| Compound | Symmetry | Case | Functional | Remark | CBM depth below vacuum [eV] | experiment |
|---|---|---|---|---|---|---|
| ordered InAs₀.₆Sb₀.₄(11-20) surface | R3m, rhombohedral | film thickness 8.9 Å | DFT-PBEsol | - | 4.02 | - |
| CuPt-ordered In₀.₅Al₀.₅P(11-20) surface | - | film thickness 4.0 Å | DFT-PBE | - | 3.67 | - |
| ordered Hf₀.₅Ti₀.₅O₂ | - | thin (100)-oriented layer, ≈8 Å thick, O → Se substitution at the outermost O sites | DFT-PBE | - | 4.37 | - |
| monoclinic zirconia(010) surface | - | film thickness 5.2 Å | DFT-PBE | - | 1.72 | ZrO2 (phase not stated): electron affinity = 2.4 eV |
| aluminum arsenide | - | thin (110)-oriented layer, ca. 12 Å thick | DFT (LDA) | - | 4.37 | - |
| CaFCl | P63/mmc | (11-20) surface, 3.9 Å film | HSE06@PBE | - | 1.94 | - |
| MgSn₅O₆ | Pmm2, orthorhombic | 2D sheet, 2 ML | PBEsol+D3 | doubtful | 3.57 | - |
| beta-silicon nitride(0001) surface | - | film thickness 7.3 Å | DFT-PBEsol | - | 3.94 | Si3N4 (amorphous): electron affinity = 2.1 eV |
| ordered Mg₀.₅Zn₀.₅O(11-20) surface | P3m1, trigonal | film thickness 6.5 Å | revPBE | - | 3.36 | - |
| ordered Ge₀.₅Si₀.₅O₂(001) surface | P2₁/c, monoclinic | film thickness 9.4 Å | HSE06@PBE | - | 4.02 | - |
| Al₄BiAs₂Sb(11-20) surface | R3m, rhombohedral | film thickness 10.7 Å | PBE+D3 | - | 4.14 | - |
| R8 Ge | R-3 | (11-20) surface, 7.4 Å film, hydrogen-capped | DFT-PBEsol | - | 3.53 | - |
| AlB2P2Sb | P3m1 | (11-20) surface, 5.4 Å film | DFT-PBE | - | 4.65 | - |
| carbon(001) surface | Ia-3, cubic | H-terminated 6.7 Å slab | DFT-PBEsol | - | 0.99 | - |
| ordered Hf₀.₅Zr₀.₅Se₂(100) surface | I-4m2, tetragonal | film thickness 7.9 Å | DFT-PBE | - | 4.98 | - |
| ordered Sc₀.₆In₀.₄N | - | thin (100)-oriented layer, t_film ≈ 9 Å, surface ∥ parent {211}_cubic | DFT-PBE | - | 3.57 | - |
| ordered InP₀.₈Sb₀.₂(100) surface | I-4m2, tetragonal | film thickness 8.5 Å | DFT-PBEsol | - | 4.00 | - |
| GaBSb2 | R3m | (11-20) surface, 8.0 Å film | DFT-PBEsol | - | 4.39 | - |
| WMoSe₂Te₂ | Cm, monoclinic | 2D sheet, 2 ML | rev-vdW-DF2 | - | 4.07 | - |
| diamond cubic Si | Fd-3m | (001) surface, 8.2 Å film, hydrogen-capped | DFT-HSE06 | - | 3.41 | - |
| rubidium aluminate(010) surface | Pna2₁, orthorhombic | film thickness 11.9 Å | DFT-r2SCAN | - | 1.36 | - |
| ordered CdSe₀.₅Te₀.₅(11-20) surface | R3m, rhombohedral | film thickness 4.5 Å | HSE06@PBE | - | 3.35 | - |
| rock-salt barium oxide(001) surface | - | film thickness 11.0 Å | DFT-PBEsol | - | 0.94 | BaO (Fm-3m): electron affinity = 1 eV |
| calcium nitride chloride(11-20) surface | P-3m1, trigonal | film thickness 7.2 Å | DFT-PBE | - | 1.76 | - |
| hafnium oxide | - | thin (100)-oriented layer, ca. 9 Å thick | DFT-PBE | - | 1.79 | - |
| Cd2AsPSe6 | R3 | sheet, 2 layers | HSE06@PBE | doubtful | 4.60 | - |
| CaCl2 | - | (111) film, about 8 Å thick, with I for the outermost Cl | DFT-r2SCAN | - | 2.67 | - |
| cuprite-type silver oxide(111) surface | - | film thickness 10.9 Å | revPBE | - | 4.58 | - |
| tetragonal barium tungstate(001) surface | - | film thickness 6.5 Å | rSCAN | - | 2.30 | - |
| HfSiC2 | R3m | (11-20) surface, 9.9 Å film | DFT-PBE | - | 2.95 | - |
| indium monoselenide | R3m, rhombohedral | 2D sheet, 3 ML | PBE+D3(BJ) | - | 4.65 | InSe (layered, R3m): electron affinity = 4.45 eV (few layers) |
| orthorhombic tridymite (silica) | C222₁, orthorhombic | (110) facet, film thickness 8.7 Å | DFT-PBEsol | - | 3.10 | SiO2 (phase not stated): electron affinity = 0.9 eV |